Pa₂SnSb₃ (P4̄m2, No. 115) was studied in DFT (r2SCAN), where its V/N equals 27.3 Å3/atom. Within DFT-PBEsol, Ge3TeSe2 (P-3m1) is found to have a V/N of 24.7 Å3/atom. Within DFT (r2SCAN), Hf₇ZrO₁₆ (P1, No. 1) is found to have a V/N of 11.2 Å3/atom. Sr₂SiSe₄ (P2₁/c, No. 14) was studied in r²SCAN+rVV10, where its V/N equals 27.7 Å3/atom. Ti₃TaC (C2/m, No. 12) was studied in DFT (r2SCAN), where its V/N equals 15.1 Å3/atom. Within DFT (r2SCAN), LiCePd₂As₂ (P3̄m1, No. 164) is found to have a V/N of 18.1 Å3/atom. V4MoMn (P4/mmm) was studied in DFT (r2SCAN), where its V/N equals 13.4 Å3/atom. Within DFT (r2SCAN), Pd4ZnAl3 (R-3m) is found to have a V/N of 14.1 Å3/atom. Within PBE0, AuHf₈Zr₇O₃₂ (P1, No. 1) is found to have a V/N of 11.2 Å3/atom. Within DFT (r2SCAN), Pd₃Au₂Bi (P3̄m1, No. 164) is found to have a V/N of 17.5 Å3/atom. Within r²SCANh, beta-gallium(III) selenide (Cc, No. 9) is found to have a V/N of 25.1 Å3/atom. Measurements on it find a volume of 24.56 Å³/atom (diffraction). CaW₁₅Rh₄₈ (Fmm2, No. 42) was studied in DFT-PBEsol, where its V/N equals 13.9 Å3/atom. Within DFT (r2SCAN), Ho2Nb3Si4 (P21/c) is found to have a V/N of 17.8 Å3/atom. Within DFT (r2SCAN), SrLaCuSe₃ (Pnma, No. 62) is found to have a V/N of 25.3 Å3/atom. Within DFT (r2SCAN), Heusler TbPd₂Sn is found to have a V/N of 19.3 Å3/atom. Measurements on it find a volume of 19.10 Å³/atom (diffraction). BaPbP (P4/nmm, No. 129) was studied in DFT (r2SCAN), where its V/N equals 33.9 Å3/atom. Zr₃ON (C2/m, No. 12) was studied in DFT (r2SCAN), where its V/N equals 14.5 Å3/atom. Ba3InCrO6 (R-3c) was studied in DFT (r2SCAN), where its V/N equals 15.6 Å3/atom. Within r²SCAN+rVV10, MgSb₂ (Immm, No. 71) is found to have a V/N of 25.9 Å3/atom. Within DFT (r2SCAN), LuYIr₈B₈ (P4̄m2, No. 115) is found to have a V/N of 11.9 Å3/atom. YSbS₃ (P2₁/c, No. 14) was studied in r²SCAN+rVV10, where its V/N equals 24.9 Å3/atom. Ga₈SbAs₇ (F4̄3m, No. 216) was studied in DFT (r2SCAN), where its V/N equals 23.5 Å3/atom. Fe₈Al₃ (R3̄m, No. 166) was studied in DFT (r2SCAN), where its V/N equals 12.2 Å3/atom. Within DFT (r2SCAN), BaBi₃Fe₃TiO₁₂ (R3, No. 146) is found to have a V/N of 12.7 Å3/atom.